Calculated properties

Task: estimate the PET-OMat-S (machine-learned potential) result for Ni7Mg (space group Fm-3m) (ε_biax = -1% in the (001) plane).
Answer: atomic volume 11.2 Å3/atom

Task: estimate the PBEsol result for In3Ga4SbAs6 (space group R3m).
Answer: atomic volume 25.9 Å3/atom

Q: What does rev-vdW-DF2 give for S (space group C2/c) (at 6 GPa)?
A: The atomic volume is 19.6 Å3/atom.
Experiment gives S (Fddd) at ambient pressure a volume of 25.76 Å³/atom (298 K, diffraction).

Q: What does HSE06 give for BaCuPO4 (space group I-4) (remark: doubtful: it relaxed to a cell whose proportions differ from the given one's by over 8%)?
A: The atomic volume is 17.0 Å3/atom.

Q: What does rVV10 give for C4F12O5Sb2 (space group C2/c) (at 3 GPa)?
A: The atomic volume is 12.1 Å3/atom.
Experiment gives C4F12O5Sb2 (C2/c) at ambient pressure a volume of 14.76 Å³/atom (diffraction).

Task: estimate the PBEsol+SOC result for Hf2CAs (space group P63/mmc) (ε_biax = -2% in the (0001) plane).
Answer: atomic volume 15.1 Å3/atom

Task: estimate the r2SCAN result for PuTl3 (space group Pm-3m) (ε_biax = +3% in the (111) plane).
Answer: atomic volume 28.2 Å3/atom

Task: estimate the r2SCAN result for HT-TiPtGe.
Answer: atomic volume 15.6 Å3/atom

Task: estimate the PBEsol result for Pd3Si4 (space group R-3m) (+1.2% biaxial strain in the (0001) plane).
Answer: atomic volume 15.8 Å3/atom

Q: What does MACE-MPA-0 (machine-learned potential) give for W5AlN6 (space group P3m1)?
A: The atomic volume is 11.6 Å3/atom.

Q: What does EAM (force field) give for Ag12CuAu (space group Cmmm) (uniaxially strained by +1% along [100])?
A: The atomic volume is 16.8 Å3/atom.

Task: estimate the PBEsol result for Ru5NiSi6 (space group C2/m).
Answer: atomic volume 12.2 Å3/atom